Simulation summary

1. As2 S3 Tm3 (#139), (001) slab: DFT (r2SCAN) surface energy per unit area 0.76 J m-2
2. As1 Cu1 K1 Na1 S4 (#82): r2SCAN+rVV10 modulus of rigidity 17 GPa, Young's modulus of elasticity 44 GPa
3. Al6 Cu1 Ge2 (#189): DFT (r2SCAN) hyperbolic window width ΔE 0.00 eV, C*ab 2, perceptual lightness L* 88, a* (redness/greenness) 0.00, b* component in CIE L*a*b* color space -2, smallest principal value of ħω_p 6.12 eV
4. KZnGa3P4 (P3m1): DFT (r2SCAN) volume per atom 21.4 Å³ per atom
5. HgW6O18 (P6): DFT (r2SCAN) enthalpy of formation -2.20 eV/atom
6. bismuth titanate (#220): DFT (r2SCAN) net magnetic moment μ 0.00 μ_B/atom
7. zinc-blende germanium carbide (#216): DFT (r2SCAN) net magnetic moment μ 0.00 μ_B/atom
8. cristobalite-type boron arsenate, temperature: 300, grain: 20: Boltzmann equation in r2SCAN lattice thermal conductivity (κxx + κyy + κzz)/3 at 300 K (r2SCAN, BTE) 42.27 W/(m·K), lowest principal lattice thermal conductivity at 300 K from the phonon Boltzmann equation with r2SCAN force constants 37.00 W/(m·K), lattice thermal conductivity anisotropy ratio κ_max/κ_min at 300 K (BTE, r2SCAN) 1.21, mean ratio of phonon line width to phonon frequency at 300 K (DFT-BTE, r2SCAN) 0.70 %, ratio of coherence conductivity κc to total lattice thermal conductivity κL at 300 K (BTE with the r2SCAN functional) 0.00 %, r²SCAN κl,avg at T = 300 K and grain size d = 20 nm 9.8 W/(m·K)
9. Al1 Ga1 Tm1 (#187): DFT (r2SCAN) Allen-Dynes logarithmic average frequency ωln calculated with the r2SCAN functional 12.2 meV, defect-free London length λL with the r2SCAN functional 46 nm, ξ0 (clean limit, r2SCAN) 2444 nm, λ⟨ω²⟩ (r2SCAN) 131 meV²
10. Al2 Mg1 N4 Si1 (#121): DFT (r2SCAN) r2SCAN-BTE phonon thermal conductivity at 300 K, maximised over all directions 125.68 W/(m·K)
11. Cd2 Na1 Te4 Y1 (#164): r2SCAN+rVV10 calculated density 5.31 g cm⁻³, signed distance to the hull of all other phases (positive above) 42 meV per atom, atomization energy per atom 3.27 eV/atom
12. N2 Y3 (#166): r2SCAN+D4, for the best-conducting or the mean polarisation threshold energy for interband transitions to give ε″ = 1 (most conductive or averaged polarisation) 0.37 eV
13. Cu1 Li1 O2 (#141): r2SCAN+U+rVV10, harmonic lowest ω_opt(Γ) (r2SCAN+U, < 0 if imaginary) 213 cm^-1, r2SCAN+U wavenumber of the highest optical mode at Γ excluding the non-analytical term 555 cm^-1, lowest phonon frequency at cell-doubling wave vectors (r2SCAN+U, negative if imaginary) 142 cm^-1, frequency of the most unstable phonon mode from r²SCAN+U (negative, or 0 if all modes are stable) 0 cm^-1, highest r2SCAN+U phonon frequency 590 cm^-1, ⟨ωph⟩ (r2SCAN+U) 371 cm^-1
14. Ba4 O10 Zr3 (#139): DFT (r2SCAN) bulk modulus B 138 GPa
15. ScNb4Te4 (I4/m): r2SCAN+rVV10 bulk modulus B 97 GPa
16. silver tantalate (#167): MS2 calculated density 9.30 g cm⁻³; vs experimental value: AgTaO3 (perovskite type): density 9.244 g/cm³ (X-ray cell volume)
17. ZnInPS (R3m): hybrid DFT (HSE06) net magnetic moment μ 0.00 μ_B/atom
18. SrLaTiTaO4N2 (P1): DFT (r2SCAN) calculated Eg 1.66 eV
19. ordered Cd0.5Zn0.5O (#26): hybrid DFT (HSE06) net magnetic moment μ 0.00 μ_B/atom
20. 24R-SiC (R3m): TASK calculated smallest vertical gap minus fundamental gap at the TASK level 1.21 eV
21. Al1 Sc2 Zn1 (#225), (211) slab: r2SCAN+rVV10 electron work function 3.69 eV
22. Ca1 O5 Ti2 (#59), (100) slab: DFT (r2SCAN) surface energy per unit area 0.85 J m-2
23. SrV4O9 (P4/n): r2SCAN+U bulk modulus B 55 GPa
24. C2 Li1 Si1 (#141): hybrid DFT (HSE06) calculated min. direct gap 1.18 eV
25. Cl2 S1 Sc2 (#164): DFT (r2SCAN) calculated density 2.99 g cm⁻³, signed distance to the hull of all other phases (positive above) -13 meV per atom, atomization energy per atom 4.94 eV/atom, DOS(EF) 0.41 per eV per atom
26. TlSe-type thallium indium disulfide (#140): DD-r2SCANH with spin-orbit coupling calculated Eg 1.56 eV; vs experimental value: TlInS2 (C2/c): band gap 2.2 eV (indirect)
27. Ga1 In1 Mo1 O6 (#150): DFT (r2SCAN) calculated density 6.19 g cm⁻³, signed distance to the hull of all other phases (positive above) 66 meV per atom, atomization energy per atom 5.05 eV/atom
28. O12 Sr4 Ta3 V1 (#88): DFT (r2SCAN) (remark: the magnetic order is undecided) net magnetic moment μ 0.00 μ_B/atom
29. Ge1 N1 Ti2 Zr1 (#63): DFT (PBEsol) net magnetic moment μ 0.00 μ_B/atom
30. Cd1 I1 (#194): r2SCAN+rVV10 bulk modulus B 16 GPa
31. K2 Li1 O4 V1 (#14): DFT (r2SCAN) volume per atom 16.0 Å³ per atom; vs experimental value: K2 Li1 O4 V1 (C2/m): volume 15.24 Å³/atom (diffraction)
32. Cl6 Er1 Hg1 Rb1 (#149): r2SCAN+rVV10 calculated density 3.89 g cm⁻³, signed distance to the hull of all other phases (positive above) 46 meV per atom